Lattice constant a: calculated and measured

CuBiOTe (P4/nmm): expt.: 4.041 Å; 4.039 Å (293 K, neutron powder diffraction); 4.038 Å (tetragonal layered, XRD refinement) | calculated: GGA-PBEsol 4 Å; DFT-LDA 3.969 Å; GGA-PBE 4.061 Å; r²SCAN 4.03 Å
bct Sn (I4/mmm): expt.: 3.182 Å (diffraction) | calculated: r²SCAN 3.963 Å; DFT-LDA 3.491 Å; GGA-PBEsol 3.882 Å; GGA-PBE 3.555 Å
HCaOCl (P63mc): expt.: 3.84 Å (E03 type, powder); 3.864 Å (X-ray powder diffraction); 3.86 Å (Cd(OH)Cl type (C27)); 3.864 Å (X-ray diffraction) | calculated: r²SCAN 3.872 Å
NaSnP (P63mc): expt.: 3.882 Å (298 K, powder XRD) | calculated: DFT-LDA 3.835 Å; r²SCAN 3.904 Å; r2SCAN+D3(BJ) 3.88 Å; GGA-PBE 3.931 Å; GGA-PBEsol 3.867 Å